Computed values

* ordered SrSe₀.₅Te₀.₅ [R3̄m]: PBEsol on HSE06 bands+SOC electron mobility at 300 K (mean over directions) 56.62 cm²/(V s), electron mobility at 300 K (in the basal plane) 56.70 cm²/(V s), electron mobility at 300 K (along c) 56.48 cm²/(V s), hole mobility at 300 K (mean over directions) 39.36 cm²/(V s), hole mobility at 300 K (in the basal plane) 46.86 cm²/(V s), hole mobility at 300 K (along c) 24.37 cm²/(V s)
* GaAl3N4 [Amm2], +1% uniaxial strain along [100]: GW (G0W0 from HSE06) calculated band gap 4.93 eV [observed: Al0.75Ga0.25N (alloy, wurtzite, P63mc): band gap 5.25 eV (film, 300 K, deep-UV photoluminescence)]
* ordered Ge₀.₂Si₀.₈ [I4̄m2], at 0.5 GPa: Tersoff (force field) (remark: without LO-TO splitting) top optical phonon 528 cm⁻¹
* ordered W₀.₇₅Mo₀.₂₅S₀.₇₅Se₁.₂₅ [P3m1], at 1.5 GPa: r²SCAN0 calculated band gap 1.68 eV
* NbGa [P2₁/m]: HISS calculated band gap 0.00 eV
* Pb₄PBiO [I4mm]: DFT (r2SCAN) density of states within about 0.2 eV of the Fermi level 0.136 states/eV per atom
* orthorhombic LaTaO₄, +3% biaxial strain in the (100) plane, other dimensions held: DFT-PBEsol energy relative to the unstrained cell 18.09 meV/atom, mean in-plane stress, positive in tension 6.577 GPa
* La₂Pd₂PBiO₂ [P4mm], at 10 GPa: HSE12s volume 17.7 Å³ per atom
* Fe₂Co₃Ge [P3̄m1], -3% uniaxial strain along [0001]: r²SCAN+rVV10 density of states within about 0.2 eV of the Fermi level 0.264 states/eV per atom, spin polarisation near the Fermi level 10.26 %, largest spin moment on one atom 3.123 μB, energy relative to the unstrained cell 12.86 meV/atom, uniaxial stress, positive in tension -12.30 GPa
* Cs₃TlF₄ [R3m], -2% biaxial strain in the (0001) plane: DFT-PBEsol (remark: without LO-TO splitting) top optical phonon 204 cm⁻¹
* Mg₄RhPd₂Au [R3̄m], -1% uniaxial strain along [0001]: DFT (r2SCAN) mean transverse strain 0.241 %
* B₃AlN₂As₂ [Cm]: DFT-PBEsol density 4.523 g/cm³, mean distance to the nearest neighbour 1.728 Å, lattice constant a 11.56 Å, lattice constant b 3.116 Å, lattice constant c 5.404 Å, β of the conventional cell 116.5 °
* rutile WO2 [P42/mnm]: DFT-PBEsol lattice constant a 4.966 Å, lattice constant c 2.678 Å, density 10.85 g/cm³, mean distance to the nearest neighbour 1.968 Å, mean distance from W to its 6 nearest neighbours 2.018 Å [observed: WO2 (P21/c): density 11 g/cm³]
* Na4RaP2 [R-3m]: DFT (r2SCAN) volume 26.3 Å³ per atom
* ordered Pb₂SnSe₀.₅Te₂.₅ [P3m1]: DFT (LDA) (remark: doubtful: it includes the strain energy of another functional's geometry) energy of formation -0.34 eV per atom
* IrPdAl₄ [C2/m]: DFT (r2SCAN) density 7.828 g/cm³, mean distance to the nearest neighbour 2.629 Å, lattice constant a 8.587 Å, lattice constant b 3.581 Å, lattice constant c 5.983 Å, β of the conventional cell 110.3 °
* RbK₂OCl [P4/mbm]: DFT (r2SCAN) bulk modulus 21 GPa
* CaGa₃ [Pm3̄m]: DFT (LDA) lowest optical phonon at the zone centre (negative if imaginary) 68.18 cm⁻¹
* CuGa3Sb2Se2 [P-4m2], on the lattice of CuGa3As2Se2: DFT-PBEsol lowest optical phonon at the zone centre (negative if imaginary) 11.74 cm⁻¹
* Hf2PbAs3 [P-4m2]: HISS calculated band gap 0.00 eV
* ZnN₆ [P2₁/c], +0.75% uniaxial strain along [010]: DD-r²SCANH calculated smallest direct gap 7.017 eV
* fluorite-type PtSn₂, -2.4% biaxial strain in the (110) plane: DFT (r2SCAN) (remark: without LO-TO splitting) top optical phonon 157 cm⁻¹
* NaAlSbH [P6₃mc]: hybrid DFT (HSE06) lowest optical phonon at the zone centre (negative if imaginary) 40.29 cm⁻¹
* TaZn₂Al [P4/mmm]: OFR2 volume 14.7 Å³ per atom